When a 2D sheet of PtSe2 (platinum selenide) is calculated with r2SCAN (remark: without LO-TO splitting), the highest zone-center phonon frequency is 231 cm-1.
When ordered GaP0.5As0.5 [No. 156] is calculated with PET-OMAD-S (machine-learned potential) (remark: without LO-TO splitting), the highest zone-center phonon frequency is 337 cm-1.
We ran vdW-DF2 on LiFeP (lithium iron phosphide) [No. 129] (+3% strain applied along the [001] axis) (remark: without LO-TO splitting) and found that its highest zone-center phonon frequency is 363 cm-1.
We ran MACE-MPA-0 (machine-learned potential) on Cd2Zn2S3Se [No. 156] (remark: without LO-TO splitting) and found that its highest zone-center phonon frequency is 302 cm-1.
When trigonal Te [P3121] (+1.6% biaxial strain in the (0001) plane) is calculated with PBE+D3(BJ) (remark: without LO-TO splitting), the highest zone-center phonon frequency is 129 cm-1. Experimentally, unstrained Te (P3221) has a highest zone-centre phonon of 142 cm⁻¹ (Raman).
We ran Buckingham (force field) on rutile TiO2 [P42/mnm] (+2% uniaxial strain along [001], other dimensions held) (remark: without LO-TO splitting) and found that its highest zone-center phonon frequency is 849 cm-1. Measurements on unstrained TiO2 (rutile, P42/mnm) find a highest zone-centre phonon of 826 cm⁻¹ (Raman-active B2g mode).
When ordered Hf0.5Ti0.5Se2 [No. 11] is calculated with MACE-MPA-0 (machine-learned potential) (remark: without LO-TO splitting), the highest zone-center phonon frequency is 216 cm-1.
When PbSrSn2Se6 [Imm2] is calculated with PET-MAD-S 1.6 (machine-learned potential) (remark: without LO-TO splitting), the highest zone-center phonon frequency is 199 cm-1.
When zinc-blende CdSe [F-43m] is calculated with PBEsol+D3(BJ) (remark: without LO-TO splitting), the highest zone-center phonon frequency is 187 cm-1. Measurements on it find a zone-centre TO phonon of 169 cm⁻¹ (zincblende, 300 K).
When the Y-Ag compound YAg2 [No. 139] is calculated with PBE (remark: without LO-TO splitting), the highest zone-center phonon frequency is 164 cm-1.
When HfO2 (hafnium oxide) [No. 29] (-0.8% strain applied along the [010] axis) is calculated with PBEsol (remark: without LO-TO splitting), the highest zone-center phonon frequency is 743 cm-1. In experiments on unstrained HfO2 (P21/c), the highest zone-centre phonon is 773 cm⁻¹ (Raman scattering).
We ran PBEsol on GeSn2N4 [No. 11] (remark: without LO-TO splitting) and found that its highest zone-center phonon frequency is 834 cm-1.
We ran PBEsol on calcite-type FeBO3 [No. 167] (remark: not the ground state; without LO-TO splitting) and found that its highest zone-center phonon frequency is 1182 cm-1.
We ran SevenNet-0 (machine-learned potential) on ScTaO2S2 [No. 166] (remark: without LO-TO splitting) and found that its highest zone-center phonon frequency is 653 cm-1.
When Cd3Zn3SSe5 [No. 156] is calculated with Stillinger-Weber (force field) (remark: without LO-TO splitting), the highest zone-center phonon frequency is 415 cm-1.
We ran PBEsol on InMnBr3 (indium manganese bromide) [No. 160] (remark: not the ground state; without LO-TO splitting) and found that its highest zone-center phonon frequency is 166 cm-1.
We ran PET-OMAD-S (machine-learned potential) on Ge3Sn [P3m1] (remark: without LO-TO splitting) and found that its highest zone-center phonon frequency is 262 cm-1.
When the Zn-Cu compound ZnCu2 [No. 139] (+2% (001) biaxial strain) is calculated with r2SCAN (remark: without LO-TO splitting), the highest zone-center phonon frequency is 199 cm-1.
We ran PBEsol on TiSiO4 [No. 65] (remark: without LO-TO splitting) and found that its highest zone-center phonon frequency is 849 cm-1.
We ran PET-MAD-S 1.6 (machine-learned potential) on LiPbN [P42/mmc] (remark: without LO-TO splitting) and found that its highest zone-center phonon frequency is 730 cm-1.
When Mg2AsI [No. 160] is calculated with PBE+D3(BJ) (remark: without LO-TO splitting), the highest zone-center phonon frequency is 349 cm-1.
We ran PBE on β-Si3N4 (-0.75% (0001) biaxial strain) (remark: without LO-TO splitting) and found that its highest zone-center phonon frequency is 1040 cm-1. When unstrained Si3N4 (P63/m) is measured, the highest zone-centre phonon is 1047 cm⁻¹ (Raman).
We ran LDA on ordered Mg0.5Zn0.5 [No. 221] (remark: without LO-TO splitting) and found that its highest zone-center phonon frequency is 241 cm-1.
When Mg2CdZnO4 (magnesium cadmium zinc oxide) [No. 156] (-2% (11-20) biaxial strain) is calculated with PBEsol (remark: without LO-TO splitting), the highest zone-center phonon frequency is 621 cm-1.